## K3CeU3Se8 (R-3m)
r2SCAN+rVV10 results
total magnetic moment per atom: 0.60 μ_B/atom

## TlCuTcF6 (P312)
r2SCAN results
V_zz(Tc): 1.26 ×10²¹ V/m²
Tc quadrupolar asymmetry parameter η_Q: 0.00
modulus of the technetium nuclear quadrupole coupling e²Qq/h: 3.93 MHz
highest zero-field quadrupole resonance frequency of the Tc nuclei: 0.655 MHz
V_zz(F): 9.32 ×10²¹ V/m²
F quadrupolar asymmetry parameter η_Q: 0.54

## CsYGeI6 (P312, trigonal)
r2SCAN+rVV10 results
energy above the ground-state hull: 48 meV per atom
cohesive energy: 3.18 eV per atom
mass per unit volume: 4.02 g/cm3
E_form (SOC): -1.178 eV per atom

## ordered USe1.5S0.5 (C2/m, monoclinic)
r2SCAN+rVV10 results
absolute value of the spin moment μ_S at the U site (SOC included): 1.82 μ_B

## VNi12Sn3 (P4/mmm)
r2SCAN results
theoretical energy band gap: 0.00 eV

## Y3CuSnSe7 (P63)
r2SCAN results
elastic modulus c11: 96.7 GPa
elastic modulus c12: 38.9 GPa
elastic modulus c13: 39.6 GPa
elastic modulus c33: 65.6 GPa
elastic modulus c44: 25.2 GPa

## Fe4Pd5 (P63/mcm, hexagonal)
r2SCAN results
NN Fe–Pd separation: 2.48 Å
nearest-neighbour Fe–Fe distance: 2.61 Å
nearest-neighbour Pd–Pd distance: 2.61 Å

## CsAcPo2 (R-3m, rhombohedral)
r2SCAN+rVV10 results
number of 6p electrons per polonium atom in filled states: 4.7
DOS-weighted average of E − E_VBM over occupied Po 6p states: -1.07 eV

## indium(III) selenide (R-3c, rhombohedral)
r2SCAN+rVV10 results
volume per atom: 25.5 Å³/atom
experiment: In2Se3 (R-3m): volume = 27.85 Å³/atom (diffraction)

## V2MoIr (P4/mmm, tetragonal)
r2SCAN+SOC results
magnetocrystalline anisotropy coefficient: -0.47 MJ/m³
magnetic anisotropy energy (MAE): -0.054 meV per magnetic atom
μ₀M_spin: 0.18 T

## Tl3AgPu2Se6 (C2/m, monoclinic)
r2SCAN+rVV10 results
absolute value of the spin moment μ_S at the Pu site (SOC included): 4.09 μ_B

## BaSr2RhIn (P4/mmm, tetragonal)
r2SCAN results
plasma frequency: 3.00 eV
r.m.s. Fermi speed: 4.48 ×10⁵ m/s
electrical resistivity times electron MFP: 26.3 ×10⁻¹⁶ Ω m²
lowest plasma frequency ω_p: 2.51 eV
highest plasma frequency ω_p in any direction: 3.81 eV
product of resistivity and electron mean free path along the most favourable axis: 16.6 ×10⁻¹⁶ Ω m²

## BaLuAgTeS2 (P21/m, monoclinic)
r2SCAN+rVV10 results
V_zz(Lu): 7.54 ×10²¹ V/m²
Lu quadrupolar asymmetry parameter η_Q: 0.42
modulus of the lutetium nuclear quadrupole coupling e²Qq/h: 636 MHz
highest zero-field quadrupole resonance frequency of the Lu nuclei: 134 MHz
V_zz(Te): 26.1 ×10²¹ V/m²
Te quadrupolar asymmetry parameter η_Q: 0.03

## Y2FeRh2Ir2B4 (Fmmm, orthorhombic)
r2SCAN results
R(450 nm): 51 %
R(550 nm): 55 %
R(633 nm): 52 %
R(650 nm): 51 %

## Cu2FeO4 (Imma, orthorhombic)
HSE06 results
magnitude of the largest Fe magnetic moment within atomic spheres: 4.02 μ_B
magnitude of the largest Cu magnetic moment within atomic spheres: 1.05 μ_B
magnitude of the largest O magnetic moment within atomic spheres: 0.43 μ_B

## Zr3Ni2 (P4/mbm, tetragonal)
r2SCAN results
optical absorption per unit volume of a small spherical particle in water between 400 and 700 nm: 16 μm²/μm³
optical absorption per unit volume of a small spherical particle in water between 700 and 1350 nm: 4.0 μm²/μm³

## CaLaIrO6 (P-31c, trigonal)
HSE06 results
magnitude of the largest Ir magnetic moment within atomic spheres: 0.80 μ_B
magnitude of the largest O magnetic moment within atomic spheres: 0.12 μ_B

## Au13Al2 (P-1, triclinic)
r2SCAN results
ΔE_f: -0.12 eV per atom

## copper antimony diselenide (R3m, rhombohedral)
r2SCAN+rVV10 results
DOS-weighted average of E − E_F over occupied Se 4p states: -3.30 eV

## thallium iodide (Cmcm, orthorhombic)
r2SCAN+SOC results
VB spin splitting: 0.00 meV
valence-band linear Rashba/Dresselhaus spin-splitting coefficient: 0.00 eV Å
conduction band spin-splitting energy: 0.00 meV
spin-splitting coefficient α_CB: 0.00 eV Å

## PdInGa2 (Cmcm, orthorhombic)
r2SCAN results
NN Pd–In separation: 2.63 Å
NN Pd–Ga separation: 2.66 Å

## K2HgSnO4 (C2, monoclinic)
r2SCAN results
NN Sn–O separation: 1.94 Å
NN Hg–O separation: 2.08 Å
NN K–O separation: 2.61 Å

## EuTiF6 (Fm-3m, cubic)
HSE06 results
theoretical minimum vertical gap between the valence and conduction bands: 0.82 eV

## V2CrRh9 (P4/mmm)
r2SCAN results
elastic modulus c11: 412 GPa
elastic modulus c12: 182 GPa
elastic modulus c13: 184 GPa
elastic modulus c33: 415 GPa
elastic modulus c44: 198 GPa
elastic modulus c66: 203 GPa